{"compound": "orthorhombic InBO3 (indium orthoborate)", "space_group": "No. 59", "method": "DFT (PBE)", "calculated band-gap energy [eV]": 1.78, "expt.": "InBO3 (R-3c): band gap = 5.4 eV (powder)"}
{"compound": "rhombohedral CuInTe2 (copper indium telluride)", "space_group": "No. 160", "method": "RPBE", "density of electronic states g(E) within roughly 0.2 eV on either side of the Fermi level [states/eV per atom]": 0.118}
{"compound": "ZnTe", "space_group": "F-43m", "system": "+3% uniaxial strain along [110]", "method": "DFT (PBE)", "V/N [Å^3/atom]": 29.9, "expt.": "unstrained ZnTe (F-43m): volume = 28.08 Å³/atom (diffraction)"}
{"compound": "trigonal ordered AlP0.5As0.5", "space_group": "No. 156", "system": "+2% biaxial strain in the (0001) plane", "method": "GLLB-SC", "calculated minimum direct energy gap [eV]": 2.997}
{"compound": "rhombohedral PbSnSb2", "space_group": "No. 160", "method": "PBE+D3(BJ)", "V/N [Å^3/atom]": 40.1}
{"compound": "monoclinic NiAs2 (nickel diarsenide)", "space_group": "No. 15", "system": "+1% uniaxial strain along [001]", "method": "DFT (PBEsol)", "strain energy [meV per atom]": 1.398, "uniaxial stress (+ tensile, − compressive) [GPa]": 2.662}
{"compound": "cubic CsRbLiInCl6", "space_group": "No. 216", "method": "DFT (PBEsol)", "remark": "doubtful", "directionally averaged hole effective mass (harmonic mean) [m0]": 1.307}
{"compound": "monoclinic Co3Ni4Ag", "space_group": "No. 10", "method": "optB88-vdW", "remark": "doubtful: it includes the strain energy of another functional's geometry", "enthalpy of formation [eV per atom]": 0.18}
{"compound": "KBiTi2O6", "space_group": "C2/m", "method": "PBEsol+U", "average electron effective mass [m0]": 1.18}
{"compound": "Fe4SbAs", "space_group": "P4mm", "method": "PET-OMat-S (machine-learned potential)", "Voigt–Reuss–Hill shear modulus [GPa]": 23.80, "modulus of elasticity (Hill average) [GPa]": 66.43, "second-order elastic constant C11 [GPa]": 137.2, "second-order elastic constant C12 [GPa]": 68.81, "second-order elastic constant C13 [GPa]": 92.74, "second-order elastic constant C33 [GPa]": 206.7}
{"compound": "orthorhombic ordered Sn0.5Si0.5O2", "space_group": "No. 65", "system": "+3% biaxial strain in the (001) plane", "method": "DFT (PBEsol)", "lattice constant a [Å]": 6.464, "cell length b [Å]": 6.630, "c lattice constant [Å]": 2.903, "D_calc [g/cm3]": 5.627, "mean nearest-neighbor separation [Å]": 1.867, "shortest center-to-vertex distance in the Si coordination polyhedron [Å]": 1.822}
{"compound": "CrTaS4", "space_group": "P-6m2", "method": "rev-vdW-DF2", "enthalpy of formation [eV per atom]": -0.96}
{"compound": "monoclinic Sc4InAlN6", "space_group": "No. 8", "method": "PET-OMAD-S (machine-learned potential)", "remark": "without LO-TO splitting", "top zone-centre optical mode [cm-1]": 672}
{"compound": "WMoS3Se", "space_group": "Cm", "method": "GFN1-xTB (tight binding)", "remark": "doubtful: it relaxed to a cell whose proportions differ from the given one's by over 8%", "directionally averaged hole effective mass (harmonic mean) [m0]": 0.818}
{"compound": "tetragonal LaSiGeTaO8", "space_group": "No. 119", "system": "+0.75% biaxial strain in the (100) plane", "method": "DFT (PBEsol)", "strain energy [meV per atom]": 1.789, "average in-plane stress (σ_xx + σ_yy)/2 (tensile > 0) [GPa]": 3.280}
{"compound": "tetragonal Sr2HfTiO6", "space_group": "No. 123", "method": "DFT (PBEsol)", "remark": "doubtful", "directionally averaged hole effective mass (harmonic mean) [m0]": 1.268}
{"compound": "monoclinic RuCoIr2Si8", "space_group": "No. 10", "system": "+1.5% uniaxial strain along [010]", "method": "DFT (PBE)", "density of electronic states g(E) within roughly 0.4 eV on either side of the Fermi level [states/eV per atom]": 0.443, "strain energy [meV per atom]": 0.553, "uniaxial stress (+ tensile, − compressive) [GPa]": 0.725}
{"compound": "β-Sn-type indium(III) antimonide", "method": "r2SCAN+rVV10", "calculated band-gap energy [eV]": 0.00, "expt.": "InSb (ZnS type, F-43m): band gap = 0.17 eV (298 K)"}
{"compound": "monoclinic FeNiP", "space_group": "No. 6", "system": "+2% biaxial strain in the (010) plane", "method": "DFT (PBE)", "magnetic moment [μB/atom]": 0.38}
{"compound": "tetragonal HgLi3", "space_group": "No. 139", "method": "DFT (PBE)", "Fermi velocity averaged over the Fermi surface [10⁵ m/s]": 7.681}
{"compound": "trigonal Mg3SeTe2", "space_group": "No. 156", "method": "PET-OMAD-S+D3(BJ) (machine-learned potential)", "V/N [Å^3/atom]": 29.6}
{"compound": "titania-II", "space_group": "No. 60", "system": "at 6 GPa", "method": "B3LYP", "calculated minimum direct energy gap [eV]": 4.587, "expt.": "TiO2 (anatase, I41/amd) at ambient pressure: smallest direct gap = 3.5 eV"}
{"compound": "rhombohedral ordered Sc0.5Al0.5N", "space_group": "No. 166", "system": "+2% biaxial strain in the (11-20) plane", "method": "vdW-DF-cx", "remark": "without LO-TO splitting", "top zone-centre optical mode [cm-1]": 655}
{"compound": "tetragonal ordered Zr0.5Hf0.5O2", "space_group": "No. 115", "method": "PW91", "calculated band-gap energy [eV]": 4.24}